DFT results

HSEsol predicts that neutral antisite Ga on the Se sublattice in a sheet of gallium selenide (GaSe) (36-atom cell) has a calculated largest energy gap near the Fermi level of 0.965 eV, a calculated E_gap (HOMO-LUMO) of 0.205 eV and a max. atomic spin moment m_s of 0.169 μB.
HSEsol predicts that trigonal SnSi5C6 (space group P3m1) has a calculated largest energy gap near the Fermi level of 1.461 eV and a calculated E_gap (HOMO-LUMO) of 1.461 eV.
LDA gives an Al-on-Pb substitution in rhombohedral SnPbSTe (space group R3m) (1 in 7) a calculated largest energy gap near the Fermi level of 0.338 eV and a calculated E_gap (HOMO-LUMO) of 0.000 eV.
r²SCAN predicts that S substituting for As (site 3 of 4) in GaAl5As6 (space group Pmm2) (1 in 24) has a calculated largest energy gap near the Fermi level of 1.775 eV and a calculated E_gap (HOMO-LUMO) of 0.000 eV.
r²SCAN gives neutral antisite Cl on the Pt sublattice in orthorhombic Cs2PtCl3F3 (space group Fmm2) (36-atom cell) (remark: doubtful: the cell's symmetry or starting geometry may have kept it from a lower structure) a calculated largest energy gap near the Fermi level of 1.479 eV and a calculated E_gap (HOMO-LUMO) of 0.648 eV.
revTPSS predicts that an O-on-N substitution in cubic Mg4HfN4 (space group P-43m) (1 in 16) has a calculated largest energy gap near the Fermi level of 2.105 eV and a calculated E_gap (HOMO-LUMO) of 0.000 eV.
HSE06 gives a neutral Mn vacancy in rhombohedral manganese(II) oxide (MnO) (space group R-3m) (28-atom cell) a calculated largest energy gap near the Fermi level of 1.915 eV, a calculated E_gap (HOMO-LUMO) of 0.183 eV, a total magnetization of the cell of 3 μB and a max. atomic spin moment m_s of 4.532 μB. In the lab, undoped MnO (Fm-3m) shows a band gap of 3.6 eV.
GGA-PBE predicts that a neutral As vacancy (site 2 of 5) in monoclinic ordered Ga0.2Al0.8As (space group Cm) (30-atom cell) (remark: doubtful: the moment doesn't fit the electron count, so bands are partly filled on this k-mesh) has a calculated largest energy gap near the Fermi level of 0.553 eV and a calculated E_gap (HOMO-LUMO) of 0.000 eV.